With PBE, we obtain for α-Si3N4 (ε_biax = -2.4% in the (10-10) plane) a calculated energy band gap of 4.38 eV. As measured, unstrained Si3N4 (P31c) has an optical gap of 5.6 eV (powder, diffuse reflectance edge).

Calculations on SnPtS2Se2 (C2/m) with HSE03 yield a calculated energy band gap of 0.88 eV.

With HSE06@PBE, we obtain for ordered W0.75Mo0.25O3 (Pmm2) (ε_biax = -1.5% in the (001) plane) a calculated energy band gap of 2.02 eV.

With revPBE, we obtain for ordered CaZr0.5Ti0.5O3 (P4/mmm) a calculated energy band gap of 1.64 eV.

Calculations on Rh2Au2CTe (P4mm) with rev-vdW-DF2 yield a calculated energy band gap of 0.00 eV.

Calculations on Pb2Hg2S3Se (R3m) with r2SCAN+rVV10 yield a calculated energy band gap of 0.83 eV.

Calculations on a sheet of PtMoSe4 with LDA+SOC yield a calculated energy band gap of 0.00 eV.

Calculations on LaAu3GeAl (P2/m) with RPBE yield a calculated energy band gap of 0.00 eV.

Calculations on SiWO5 (I4mm) with HSE06@PBE yield a calculated energy band gap of 3.45 eV.

Calculations on Ga2AsCl (Pmn21) (+2% biaxial strain in the (001) plane) with WC yield a calculated energy band gap of 0.61 eV.

With HSE06, we obtain for ordered Mg0.5Cd0.5F2 (Cmmm) (ε_biax = +3% in the (010) plane) a calculated energy band gap of 6.12 eV.

Calculations on 4H-SiC (P63mc) (-3% uniaxial strain along [0001]) with r²SCAN yield a calculated energy band gap of 2.39 eV. As measured, unstrained SiC (4H, P63mc) has a band gap of 3.1 eV (298 K).

Calculations on HfS2 (P63mc) with HSE06@PBE yield a calculated energy band gap of 2.04 eV. Experiment gives HfS2 (P-3m1) a band gap of 1.7 eV.

Calculations on an atomically thin sheet of ordered Sn0.5Ge0.5Sb2Te4 with PBEsol yield a calculated energy band gap of 0.45 eV.

Calculations on WZrS2Te2 (P3m1) with HSE06 yield a calculated energy band gap of 0.00 eV.

Calculations on TiMoGe2Si2 (C2) (+1.2% biaxial strain in the (100) plane) with PBE yield a calculated energy band gap of 0.00 eV.